Calculated properties

compound	space group	system	functional	remark	result	experiment
LiCdInSe3	Cm	biaxially strained by +2% in the (010) plane	r2SCAN	doubtful	harmonic mean of the directional hole effective masses 0.472 m_e	-
Ba2La2O5	P4/mmm	-	LDA	-	E_f -3.1 eV/atom	-
MnIr3Al2	P-3m1	at 15 GPa	r2SCAN	-	net spin moment 0.7 μB per atom	-
Ca3CdNb2O9	P-3m1	-	optB86b-vdW	-	computed Eg (direct) 2.921 eV	-
Rb2MgH4	I4/mmm	-	HSE06	-	computed Eg (direct) 4.704 eV	-
In4GaAs3Sb2	Imm2	+2.25% biaxial strain in the (010) plane	r2SCAN	-	longest As bond length in the first coordination shell 2.915 Å; strain along the (010) plane normal -1.276 %	-
V3Co	Pm-3n	-3% axial strain in the [001] direction	MEAM (force field)	-	elastic strain energy 6.017 meV atom⁻¹; uniaxial stress (+ tensile, − compressive) -5.002 GPa	-
Pt4Pd5	I4/mmm	at 4 GPa	PET-MAD-S 1.6 (machine-learned potential)	-	V/N 15 Å^3/atom	-
AgSc2AsSe2	I-4m2	fixed AgIn2AsSe2 cell	r2SCAN	-	C33 58.60 GPa; C44 10.51 GPa; Hill-averaged Poisson ratio 0.416; longitudinal wave speed cL in a polycrystal 3.851 km/s; polycrystalline transverse sound velocity 1.460 km/s; Debye temperature derived from elastic moduli 162.0 K	-
Sn3TeS3Se2	P3m1	-	rev-vdW-DF2	-	average DOS within approximately ±0.2 eV of the Fermi level 0.194 states/eV per atom	-
Ba2ZnF6	I4/mmm	biaxially strained by -1% in the (110) plane	PBEsol	-	V/N 15 Å^3/atom	-
ZrCoGe	Pnma	+1% biaxial strain in the (001) plane	r2SCAN	-	longest Zr bond length in the first coordination shell 3.490 Å; strain along the (001) plane normal -0.866 %	-
SrAuBi	P4/nmm	-	WC	doubtful: it includes the strain energy of another functional's geometry	E_f -0.6 eV/atom	-
PuNi3	Pm-3m	-	SevenNet-l3i5 (machine-learned potential)	-	V/N 15 Å^3/atom	PuNi3 (R-3m): volume = 14.64 Å³/atom (diffraction)
SrNiRuGe2	I-4m2	-	HSE06	doubtful: it includes the strain energy of another functional's geometry	E_f -0.6 eV/atom	-
TiBi2RuO6	R3	-	HSE06	-	electron band mass 0.41 m_e	-
CuTeAsSe	R3m	-	HSE06	-	cell parameter a 4.449 Å; c-axis lattice parameter 18.10 Å; ρ 5.541 g/cm^3; average distance from each atom to its closest neighbor 2.516 Å	-
UCoSb	F-43m	-	r2SCAN+SOC	-	net spin moment 0.6 μB per atom	-
Mo2WGa3O12	C2/m	-	LDA	-	average DOS within approximately ±0.4 eV of the Fermi level 0.158 states/eV per atom	-
Sr2ScAuO6	Fm-3m	at 3 GPa	r2SCAN	-	computed band gap 2.0 eV	-
Nb2Re2STe7	P3m1	-	rVV10	-	V/N 26 Å^3/atom	-
CCl3F3Si	C2/m	+2.4% strain along the [100] axis, no transverse cell relaxation	rVV10	-	harmonic mean of the directional hole effective masses 2.492 m_e; elastic strain energy 0.664 meV atom⁻¹; uniaxial stress (+ tensile, − compressive) 0.421 GPa	-
YHfN2	R-3m	-	HSE06	-	computed band gap 0.0 eV	-
TaV4Mo	Cmmm	-	HISS	-	computed band gap 0.0 eV	-